Computed values

TiSnGe4Si2O16 [Pmm2] by PBEsol => mh* (harmonic average over directions) 1.384 mₑ, SnGe2SiO8–TiGe2SiO8 mixing energy (Pmmn endmembers as reference) 2.548 meV atom⁻¹
Al3In2N6Y [P3m1, trigonal], point defect O_N (site 1 of 6), on 1 of 24 sublattice sites by r²SCAN+D3(BJ)-ATM (remark: doubtful) => cell spin magnetic moment 0.000 Bohr magnetons, maximum atom-resolved spin moment 0.000 Bohr magnetons
LaP4Y3 (100) surface [I4/mmm, tetragonal], 14.4 Å thin film by PBE => work function 3.83 eV
NiRuSi2 [P21, monoclinic] by PET-OMat-S (machine-learned potential) => bulk modulus B 211 GPa
MgO2Zn [P3m1, trigonal], neutral point defect V_O (next to 4 Zn), 32-atom supercell, elemental reference states by PBEsol => formation energy 3.94 eV
stishovite (O2Si), (110) face, 8.9 Å thin film by r²SCAN => ionization potential 8.08 eV; vs experiment: O2Si (amorphous): ionisation energy = 9.4 eV
As5In6P [P3m1, trigonal], neutral point defect V_As (site 4 of 5), periodic cell with 36 atoms by r²SCAN => average outward displacement of the defect's nearest neighbors -0.318 angstrom, greatest distance moved by any host atom 0.367 angstrom
SeTeZr [P3m1, trigonal], 2D sheet, thickness of 2 layers by PBE+D3(BJ) => ⟨dNN⟩ 2.753 angstrom, thickness between the outermost atoms 9.786 angstrom, average layer spacing d_avg 6.363 angstrom
C3HfTa2 [I4/mmm, tetragonal], point defect Mo_Hf, on 1 of 5 sublattice sites by PBEsol => DOS within ~0.4 eV of EF 0.306 states/eV per atom
zinc blende AlN, point defect Se_N, on 1 of 16 sublattice sites by LDA (remark: doubtful) => cell spin magnetic moment 0.344 Bohr magnetons, maximum atom-resolved spin moment 0.004 Bohr magnetons
CuLi2O2 [Immm, orthorhombic] by LDA => unit-cell edge length a 2.835 angstrom, lattice parameter b 3.624 angstrom, unit-cell edge length c 9.039 angstrom, crystallographic density Dx 3.913 g cm⁻³, ⟨dNN⟩ 1.906 angstrom, shortest interatomic distance 1.901 angstrom; vs experiment: a = 3.659, b = 2.863, c = 9.395 Å (powder XRD, on the paper's own axes), density = 3.68 g/cm³ (single crystal, X-ray diffraction)
MgO4PbSn2 [I4mm, tetragonal] by PBE+D3(BJ) => crystallographic density Dx 6.119 g cm⁻³, ⟨dNN⟩ 2.097 angstrom, unit-cell edge length a 5.508 angstrom, unit-cell edge length c 9.533 angstrom, average distance from Sn to its 4 nearest neighbors 2.219 angstrom, average distance from Mg to its 4 nearest neighbors 1.995 angstrom
WMoSeTe3 [Imm2] by rev-vdW-DF2 => formation enthalpy -0.25 eV atom⁻¹
hexagonal CdTe (10-10) surface, 4.0 Å thin film by HSE06@PBE => computed Eg (direct) 2.371 eV; vs experiment: CdTe (P63mc): band gap = 1.47 eV (film, UV-Vis absorption)
K3O9Sb2Ta [P-3m1, trigonal], neutral point defect V_O (next to 2 Sb), 30-atom supercell, elemental reference states by MACE-MPA-0 (machine-learned potential) => formation energy 2.95 eV
Ba2CuO2Te [P4/mmm, tetragonal] by PBE => unit-cell edge length a 4.149 angstrom, unit-cell edge length c 7.991 angstrom
Janus PtSSe [P3m1], sheet, 3 layers by r²SCAN (remark: doubtful: the gap is so narrow that the bands may be crossed or inverted) => computed Eg (direct) 0.835 eV
HfWN2 [P-6m2], (11-20) surface, 8.8 Å film by PET-OMAD-S (machine-learned potential) => surface energy γ 2.40 J m-2
MgSn2Br6 [P-31m] by PBEsol => static k value 19.2
IrLaSi3 [I4mm, tetragonal], neutral point defect V_Si (4-fold site), periodic cell with 25 atoms by r²SCAN => DOS within ~0.4 eV of EF 0.338 states/eV per atom
InGaAl2N4 [P-42m], neutral In vacancy, 64-atom cell, from the pure elements by r²SCAN+rVV10 (remark: doubtful: it includes the strain energy of another functional's geometry) => formation energy 5.96 eV
CuInO2 [R3m, rhombohedral] by PBE => DOS within ~0.2 eV of EF 0.402 states/eV per atom, mean Fermi speed 1.845 10⁵ m/s
Pb3BrCl5, sheet by PBEsol => electron affinity 4.50 eV
AsNb2P3Ta2 [Cm, monoclinic], neutral point defect V_Ta (next to 6 P), periodic cell with 24 atoms by r²SCAN (remark: doubtful: the moment doesn't fit the electron count, so bands are partly filled on this k-mesh) => cell spin magnetic moment 0.583 Bohr magnetons, maximum atom-resolved spin moment 0.089 Bohr magnetons
Si3Ge [P-4m2] by GFN1-xTB (tight binding) => volume 22.6 Å^3/atom
IIn, (001) surface slab, around 12 Å in thickness by PBE => ionization potential 5.07 eV
B20 RhGe [P213], neutral Ge-on-Rh antisite, 32-atom cell, Rh-rich by MACE-MPA-0 (machine-learned potential) => formation energy 3.80 eV
rucklidgeite (PbBi2Te4) [R-3m] by rev-vdW-DF2 => volume 34.7 Å^3/atom
GeSeSnTe [R3m, rhombohedral] by optB88-vdW (remark: doubtful: it includes the strain energy of another functional's geometry) => formation enthalpy -0.28 eV atom⁻¹
KAgO [I4/mmm], Mn substituting for Ag, 1 in 12 by PBEsol (remark: doubtful) => maximum atom-resolved spin moment 3.121 Bohr magnetons
LiScTe2 (11-20) surface [R3m, rhombohedral], 4.6 Å thin film by PBE => ionization potential 5.59 eV
S3W [P4/ncc, tetragonal], 2D sheet, thickness of 2 layers by PBE+D3(BJ) => cleavage energy 0.42 J m-2